Calculated properties

## Ag₃Sn in P6₃/mmc, (10-10) plane strained biaxially by +0.8%
PET-OMat-S (machine-learned potential) results
mean atomic volume: 20 A^3/atom
experiment: unstrained Ag3Sn (Pmmn): volume = 18.49 Å³/atom (diffraction)

## Nb₅MoMn₄ in P4/mmm
PET-OMat-S (machine-learned potential) results
min. optical phonon freq. at Γ (imag. as negative): 55.04 cm^-1

## Be4FeSn in F-43m
DFT (r2SCAN) results
mean atomic volume: 10 A^3/atom

## Zn₃PrBi₂ in P-3m1, constrained to the Li₃PrBi₂ lattice
TASK results
net magnetic moment μ: 0.4 μB/atom

## Tl₃SeO₃F₃ in R3m
mBJ results
electron effective mass: 0.60 m_0

## Sn₂TiO₄ in P4₂/mbc, (001) plane strained biaxially by +3%
PBE0 results
calculated lowest direct bandgap: 2.895 eV
experiment: Sn2TiO4 (P42/mbc): optical gap = 1.5 eV (roughly, the onset of the photovoltage, at an unstated temperature, by surface photovoltage spectroscopy, on a powder)

## Fe₅In in Cmmm
MACE-MPA-0 (machine-learned potential) results
min. optical phonon freq. at Γ (imag. as negative): 93.78 cm^-1

## VTi2Si3C6 in P3m1, -1% uniaxial strain along [11-20]
DFT (PBEsol) results
electronic density of states near the Fermi level (within about 0.4 eV): 0.300 states/eV per atom
strain energy: 1.121 meV atom⁻¹
applied uniaxial stress (σ > 0 for tension): -3.087 GPa

## Ni₄Ge in P-1
PET-OMat-S (machine-learned potential) results
Voigt–Reuss–Hill shear modulus: 57.55 GPa
aggregate Young's modulus Y (VRH): 156.5 GPa
Voigt-Reuss-Hill Poisson ratio ν_VRH: 0.360
longitudinal wave velocity of the polycrystalline aggregate: 5.391 km s⁻¹
polycrystalline transverse sound velocity: 2.523 km s⁻¹
Θ_D (elastic): 376.9 K

## Ca₃VN₃ in Cmcm
PET-OMat-S (machine-learned potential) results
mean atomic volume: 16 A^3/atom
experiment: volume = 16.02 Å³/atom (diffraction)

## Mn₂GeSe₄ in I-42m, uniaxially strained by -2.4% along [001], zero transverse strain
HSE12s results
net magnetic moment μ: 0.0 μB/atom

## CrRu₃ in Pm-3m, +0.8% [001] uniaxial strain
BEEF-vdW results
mean atomic volume: 14 A^3/atom

## magnetite (ferrosoferric oxide) in Fd-3m, under +4.5% shear between [110] and [001]
MS-PBEl results
highest spin moment of any atom: 3.765 μB
experiment: unstrained Fe3O4 (Fd-3m): ordered moment = 3.82 μB (for Fe, A site, polarized neutron diffraction)

## Y₆AsBi₃Sb₂ in C2, +3% [100] uniaxial strain
DFT (r2SCAN) results
maximum distance from Sb to its first-shell neighbors: 3.163 Å
mean transverse strain ε_trans: -0.799 %

## La₂FeIr₄Sn₃ in P-4m2
optB86b-vdW results
net magnetic moment μ: 0.3 μB/atom

## CuGaSb in I4mm
r2SCAN+SOC results
electronic density of states near the Fermi level (within about 0.2 eV): 0.377 states/eV per atom
Fermi-surface average of v_F: 9.296 10⁵ m/s

## HgAl2Po4 in I-4
hybrid DFT (HSE06) results
ΔH_f: -0.3 eV per atom

## Y₂Cu₄As₅ in I4/mmm, -0.8% [110] uniaxial strain
DFT (r2SCAN) results
mean atomic volume: 18 A^3/atom

## C₁₀H₅ClS₃ in P-1
r2SCAN+D3(BJ) results
harmonic mean of the directional hole effective masses: 4.049 m_0

## Cs₂RbAgF₆ in Fm-3m
SevenNet-0 (machine-learned potential) results
remark: doubtful: the cell is unstable against strain in DFT
Voigt–Reuss–Hill shear modulus: 7.25 GPa
aggregate Young's modulus Y (VRH): 19.94 GPa
C11: 47.74 GPa
C12: 15.94 GPa
C44: 4.02 GPa
Voigt-Reuss-Hill Poisson ratio ν_VRH: 0.375

## TiSi (titanium monosilicide) in P4/mmm
DFT (PBEsol) results
remark: doubtful: the cell is unstable against strain in DFT
C11: 267.6 GPa
C12: 50.55 GPa
C13: 108.2 GPa
C33: 271.7 GPa
C44: 91.32 GPa

## Cd₆Zn₂Se₅Te₃ in P3m1
DFT (r2SCAN) results
a-axis length: 4.364 Å
cell length c: 28.71 Å
calculated density: 5.550 g/cm3
mean NN distance: 2.627 Å

## Pt₂Si (diplatinum silicide) in P-62m, under +2.25% shear between [0001] and [1-100]
DFT (r2SCAN) results
electronic density of states near the Fermi level (within about 0.2 eV): 0.199 states/eV per atom
strain energy: 2.197 meV atom⁻¹
shearing stress (τ): 2.136 GPa

## HfMo₂Si₃C₆ in P3m1
hybrid DFT (HSE06) results
electronic density of states near the Fermi level (within about 0.4 eV): 0.227 states/eV per atom